First-principles data

L12 Fe₃Ga in Pm-3m, uniaxially strained by +1% along [110]
functional: SCAN
N(E) within ~0.2 eV of EF: 0.420 states/eV per atom
Fermi-surface average of vF: 3.511 10⁵ m/s
degree of spin polarisation around EF: -49.83 %
maximum atom-resolved spin moment: 2.531 μB
expt.: unstrained Fe3Ga (Fm-3m): ordered moment 2.5 μB (for Fe)

SrS2 in Pnma
functional: r²SCAN
cell volume per atom: 28.1 Å³/atom

CaZnCdSeO6 in R3
functional: HSE06
power reflection coefficient at 589 nm: 9.660 %
refractive index at 589 nm: 1.902
k at 589 nm: 0.000
refractive index at 193 nm: 2.035
k at 193 nm: 0.341

Zn₂Hg₂SSe₃ in P3m1, +1.6% biaxial strain parallel to (0001)
functional: Stillinger-Weber (force field)
energy relative to the unstrained structure: 4.503 meV per atom
mean in-plane stress (negative in compression): 1.831 GPa